SevenNet-l3i5+D3(BJ) (machine-learned potential) gives InGa₃Se₃S (space group P3m1, #156) ((0001) in-plane biaxial strain of -1.2%) a mean atomic volume of 24.6 Å3/atom.
r2SCAN meta-GGA gives SnHfO₄ (space group Cmmm, #65) a mean atomic volume of 12.3 Å3/atom.
When unstrained SnO2 (P42/mnm) is measured, the volume is 11.92 Å³/atom (diffraction). rigid-ion Morse (force field) gives tin dioxide (SnO₂) (space group I4/m, #87) (-1.6% [001] uniaxial strain) a mean atomic volume of 14.9 Å3/atom.
GFN1-xTB (tight binding) gives InGaPAs (space group R3m, #160) a mean atomic volume of 24.4 Å3/atom.
PET-MAD-S 1.6 (machine-learned potential) predicts that Ge5Si3 (space group Cm) (+4.5% uniaxial strain along [100]) has a mean atomic volume of 22.4 Å3/atom.
In the lab, unstrained NiAl (Pm-3m) shows a volume of 11.96 Å³/atom (diffraction). DFT-LDA predicts that CsCl-type nickel monoaluminide ((111) in-plane biaxial strain of -1.6%) has a mean atomic volume of 11.1 Å3/atom.
PET-OMat-S (machine-learned potential) gives ordered Hf₀.₂₅Zr₀.₇₅Se₂ (space group C2/m, #12) a mean atomic volume of 22.4 Å3/atom.
DFT (PBE) predicts that Nd₂Ni₁₂P₇ (space group P6̄, #174) has a mean atomic volume of 12.7 Å3/atom.
SevenNet-l3i5 (machine-learned potential) predicts that YLu₂AlN₄ (space group R3m, #160) has a mean atomic volume of 12.5 Å3/atom.
Stillinger-Weber (force field) predicts that Cd₂HgSe₃ (space group P3m1, #156) has a mean atomic volume of 27.8 Å3/atom.
When SnSe (Fm-3m) is measured, the volume is 27.27 Å³/atom (diffraction). DFT (PBEsol) predicts that NaCl-type tin selenide has a mean atomic volume of 26.2 Å3/atom.
rVV10 gives OsIrS₄ (space group P2/m, #10) a mean atomic volume of 18.3 Å3/atom.
Measurements on AuBr (P42/ncm) find a volume of 28.02 Å³/atom (diffraction). PBE+D3(BJ) gives P-gold(I) bromide a mean atomic volume of 27.6 Å3/atom.
MACE-MPA-0 (machine-learned potential) predicts that TaNS (space group P21/c) has a mean atomic volume of 14.0 Å3/atom.
PET-OMAD-S (machine-learned potential) predicts that Ag₃In₃Sn₂ (space group Pmm2, #25) (under 4 GPa) has a mean atomic volume of 21.0 Å3/atom.
DFT (PBEsol) predicts that In₂BAlN₄ (space group I4̄, #82) ((001) in-plane biaxial strain of +2%) has a mean atomic volume of 11.3 Å3/atom.
PET-OMat-S (machine-learned potential) predicts that Li₄SiGeO₆ (space group Cm, #8) (-1.2% [001] uniaxial strain) has a mean atomic volume of 10.5 Å3/atom.
MACE-MPA-0 (machine-learned potential) predicts that ordered Hg₀.₃₇₅Zn₀.₆₂₅S (space group P3m1, #156) ((0001) in-plane biaxial strain of +2%) has a mean atomic volume of 23.2 Å3/atom.
MACE-MPA-0 (machine-learned potential) gives InCo₃BiS₂ (space group R3̄m, #166) ((0001) in-plane biaxial strain of -1.5%) a mean atomic volume of 16.3 Å3/atom.
CHGNet 0.3.0 (machine-learned potential) gives Fe₂CoPd (space group P4/mmm, #123) a mean atomic volume of 12.6 Å3/atom.
As measured, unstrained SiC (8-layer polytype, P63mc) has a volume of 10.34 Å³/atom (diffraction). MACE-MPA-0 (machine-learned potential) gives 8H-silicon carbide (space group P6₃mc, #186) ((0001) in-plane biaxial strain of +1.6%) a mean atomic volume of 10.9 Å3/atom.
r2SCAN meta-GGA gives ZnCdTa₂O₇ (space group Imma, #74) a mean atomic volume of 12.4 Å3/atom.
As measured, FeGe (P213) has a volume of 12.89 Å³/atom (diffraction). DFT (PBEsol) predicts that kagome iron germanide (ferromagnetic (0001) planes stacked antiferromagnetically) has a mean atomic volume of 13.9 Å3/atom.
Experimentally, unstrained GaN (P63mc) has a volume of 11.52 Å³/atom (diffraction). DFT (PBE) predicts that gallium nitride (GaN) ((0001) in-plane biaxial strain of +1%) has a mean atomic volume of 11.9 Å3/atom.